DFT results

According to PBEsol, orthorhombic Ga₂AlAs₃ [Pmm2] has an atomic volume of 22.7 Å³/atom. According to PBEsol, CuAu-ordered copper indium sulfide [P4̄m2] (remark: without LO-TO splitting) has a highest Γ-point phonon frequency of 304 cm-1. In the lab, CuInS2 (I-42d) shows a highest zone-centre phonon of 328 cm⁻¹ (infrared spectroscopy). According to PET-OMAD-S (machine-learned potential), orthorhombic Ta₃NbRh₄In₂ [Amm2] (+1.6% (010) biaxial strain) has a strain-induced change in total energy of 6.432 meV per atom and a mean in-plane stress σ∥ (positive = tensile) of 3.768 GPa. According to PBEsol, monoclinic TiSi₃O₈ [C2/m] has a GH of 172.9 GPa, a VRH-averaged elastic modulus E of 428.8 GPa, a polycrystalline Poisson's ratio ν (Hill average) of 0.240, a vL (polycrystal) of 10.91 km s⁻¹ and an aggregate shear-wave velocity VS of 6.378 km s⁻¹. According to rVV10, triclinic NaVOBr₃Cl [P1] has a lowest zone-center optical phonon frequency (negative if imaginary) of 24.94 cm-1. According to PBEsol, Zn2Hg2SeS2Te [Pm] has a highest Gamma-point phonon wavenumber of the calculated cell of 288.2 cm-1. At the LAK level, hexagonal LaIr₂Al₃ [P6/mmm] shows a formation energy of -0.88 eV/atom. According to PBEsol, orthorhombic Sc₂Ni₃Rh₃B₄ [Cmmm] (remark: doubtful: the cell and its end members may not have kept one structure) has a ΔE_mix vs. P6/mmm ScRh₃B₂ and P6/mmm ScNi₃B₂ of 13.32 meV per atom. At the PBEsol level, tetragonal Cs₂HgGeSe₄ [I4̄2m] (under uniaxial strain of -3.6% in the [110] direction) shows a lowest zone-center optical phonon frequency (negative if imaginary) of 34.43 cm-1, a mean high-frequency relative permittivity of 5.998 and a long-wavelength index of refraction (isotropic average) of 2.449. According to PBEsol, cubic ScZrW₄ [F4̄3m] (-0.75% (111) biaxial strain) (remark: without LO-TO splitting) has a highest Γ-point phonon frequency of 267 cm-1. At the HSE06 level, tetragonal SrPtGe₃ [I4mm] (under uniaxial strain of +2.4% in the [001] direction) shows a computed electronic band gap of 0.00 eV. In the lab, unstrained SrPtGe3 (BaNiSn3 type, I4mm) shows a band gap of 0 eV (a metal, no gap). According to PBEsol, ZrTiMo2N2 [Pm] (remark: without LO-TO splitting) has a highest Γ-point phonon frequency of 603 cm-1. According to SevenNet-l3i5 (machine-learned potential), rhombohedral Mg₂CdZnTe₄ [R3m] has a GH of 13.15 GPa, a VRH-averaged elastic modulus E of 35.06 GPa, an elastic stiffness constant C11 of 55.60 GPa, an elastic stiffness constant C12 of 26.03 GPa, an elastic stiffness constant C13 of 22.29 GPa and an elastic stiffness constant C33 of 61.93 GPa. At the SevenNet-l3i5 (machine-learned potential) level, monoclinic TiCu₂Al [P2/m] shows a GH of 35.81 GPa, a VRH-averaged elastic modulus E of 96.55 GPa, a polycrystalline Poisson's ratio ν (Hill average) of 0.348, a vL (polycrystal) of 5.091 km s⁻¹, an aggregate shear-wave velocity VS of 2.457 km s⁻¹ and a Debye temperature ΘD from the average sound velocity of 340.1 K. At the r2SCAN level, tetragonal Co₂NbSi₂ [I4/mmm] shows a near-Fermi-level density of states (DOS, window half-width ≈ 0.2 eV) of 0.440 states/eV per atom, a ħω_p (directional average) of 4.368 eV, an intraband plasma frequency ωp (E ∥ ab) of 3.636 eV, a Drude ħω_p (c-axis component) of 5.550 eV, a bulk resistivity × MFP, directional mean of 12.33 10⁻¹⁶ Ω m² and a ρ0λ within the basal plane of 16.84 10⁻¹⁶ Ω m². According to HSE06, NiB [C2/m] has an atomic volume of 8.6 Å³/atom. In experiments on NiB (Cmcm), the volume is 8.02 Å³/atom (diffraction). According to r2SCAN+SOC, tetragonal Sc₂ZrGa [P4/mmm] has a formation energy of -0.36 eV/atom. At the PBEsol level, Hf3TiGe2 [Fmm2] (remark: without LO-TO splitting) shows a highest Γ-point phonon frequency of 279 cm-1. At the r2SCAN level, rhombohedral BaPdInGa [R3m] shows a formation energy of -0.61 eV/atom. According to HSE06, tetragonal MgHg₂Zn₂Se₅ [I4̄m2] has a lowest zone-center optical phonon frequency (negative if imaginary) of 21.46 cm-1. At the r2SCAN+SOC level, KAu2P2 [I4/mmm] (on the lattice of KRh2P2) shows a computed electronic band gap of 0.00 eV. According to HSEsol, orthorhombic Ga₂BN₂P [Imm2] (under uniaxial strain of +1% in the [001] direction) has a computed electronic band gap of 2.03 eV. According to vdW-DF-cx, tetragonal strontium selenate (SrSeO₄) [I4₁/a] (-2.25% (001) biaxial strain) has a strain-induced change in total energy of 6.790 meV per atom and a mean in-plane stress σ∥ (positive = tensile) of -3.549 GPa. At the r2SCAN+rVV10 level, orthorhombic HfZr₂Ru₃Fe₃Si₃ [Imm2] shows an atomic volume of 13.7 Å³/atom. At the PBEsol level, Hg2Zn3SSe4 [R3m] (remark: doubtful) shows a c-axis lattice thermal conductivity at 300 K of 0.905 W/m-K. At the PET-OMat-S (machine-learned potential) level, cubic NaMoTl₂F₆ [Fm3̄m] (-1% (111) biaxial strain) shows a strain-induced change in total energy of 0.655 meV per atom and a mean in-plane stress σ∥ (positive = tensile) of -0.610 GPa. According to rev-vdW-DF2, tetragonal CaY₂Au₃ [P4/mmm] has a formation energy of -0.90 eV/atom. According to TM, tetragonal TiPd₂Sn [P4/mmm] (remark: doubtful: it includes the strain energy of another functional's geometry) has a formation energy of -0.59 eV/atom. At the r2SCAN+D3(BJ) level, In5GaSe3S3 [P3m1] (+1.5% biaxial strain in the (0001) plane) shows a unit-cell parameter a of 3.958 angstrom, a lattice parameter c of 24.41 angstrom, a mass per unit volume of 4.898 g/cm^3, a ⟨dNN⟩ of 2.567 angstrom, a shortest In–neighbor distance in the first coordination shell of 2.541 angstrom and a longest In bond length in the first coordination shell of 2.795 angstrom. According to vdW-DF, orthorhombic BaScAgS₂Te [Cmcm] has a me* of 0.96 m_e. At the PET-MAD-S 1.6 (machine-learned potential) level, rhombohedral Ti₂Ru₃Bi₂ [R3m] shows a formation energy of -0.27 eV/atom. According to r2SCAN, tetragonal NbTi₂Ru [P4/mmm] has a 300 K lattice-scattering resistivity in the basal plane of 31.53 micro-ohm cm, a phonon contribution to the c-axis resistivity at 300 K of 57.43 micro-ohm cm, an e-ph coupling constant of 0.878 and an average distance an electron travels between collisions at 300 K of 3.352 nm.